DFT results

Formula, Symmetry, System, Theory, Remark, Result, experimental value
Mn2FeCo9, P4/mmm, -, MEAM (force field), -, B0 197 GPa, -
6H-SiC, P63mc, "+4.5% biaxial strain in the (0001) plane, other dimensions held", HSE06@PBE, -, calculated smallest direct gap 4.036 eV, "unstrained SiC (3C, F-43m): smallest direct gap = 6.0 eV (298 K)"
η2-AlCu, C2/m, -, PBE, -, shortest Cu nearest-neighbor distance 2.407 Å, -
W2S3Se, -, sheet, HSE06, -, calculated smallest direct gap 2.390 eV, -
YSc5N6, Pmmm, biaxially strained by +0.8% in the (001) plane, PET-MAD-S 1.6 (machine-learned potential), -, V/N 12 Å^3/atom, -
Cs3BiSbBr9, P3m1, -, HSE06@PBE, -, calculated smallest direct gap 2.967 eV, -
L10 PdFe, P4/mmm, -, PBEsol, -, min. optical phonon freq. at Γ (imag. as negative) 175.2 cm^-1, -
Ga6SbAs5, P3m1, +4.5% biaxial strain in the (11-20) plane, PBEsol, -, V/N 26 Å^3/atom, -
W2Nb3, Fmmm, -, rVV10, doubtful: it includes the strain energy of another functional's geometry, heat of formation 0.0 eV atom⁻¹, -
ScPbPBr2, P-6m2, -, HSE06, -, calculated E_gap 1.7 eV, -
Tl2ZnHfS4, C2/m, -, PBE, -, CBM effective mass 0.68 mₑ, -
Ba2CaWS6, I4/m, biaxially strained by +1% in the (100) plane, rSCAN, -, directional harmonic mean hole mass ⟨1/mh*⟩⁻¹ 0.356 mₑ, -
TiW4Ru5, P4/mmm, -, LDA, -, density of states within about 0.2 eV of the Fermi energy 0.860 states/eV per atom, -
ordered In0.4Al0.4Ga0.2P, C2, -, GFN1-xTB (tight binding), -, B0 71 GPa, -
Sc2O3, R-3c, fixed In2O3 cell, PBEsol, -, total (electronic + ionic) dielectric constant 35, unstrained Sc2O3 (Ia-3): static permittivity = 14
TiCoNiSi6, Imm2, -, SevenNet-l3i5 (machine-learned potential), -, B0 136 GPa, -
Ni6BSi2, P-62m, -, PBE+D2, -, density of states within about 0.2 eV of the Fermi energy 0.456 states/eV per atom, -
zircon-type LuVO4, -, +3% strain applied along the [001] axis, HSEsol, -, calculated E_gap 4.2 eV, unstrained LuVO4 (I41/amd): band gap = 3.87 eV (luminescence excitation spectra)
Nb2VRu5B2, P4/mbm, -, PBE, -, heat of formation -0.5 eV atom⁻¹, -
LiCaBi, F-43m, -, MACE-MPA-0 (machine-learned potential), without LO-TO splitting, ω_max(Γ) 234 cm^-1, -
InGa2SbAs2, P3m1, -, PBE, -, V/N 28 Å^3/atom, -
β-CoGa, -, -, optB86b-vdW, -, V/N 12 Å^3/atom, volume = 11.92 Å³/atom (diffraction)
L10 AuCu, -, -, r2SCAN, doubtful, Fermi velocity averaged over the Fermi surface 9.913 10⁵ m/s, -
H4NF, P63mc, -, HSE06@PBE, -, calculated E_gap 7.9 eV, -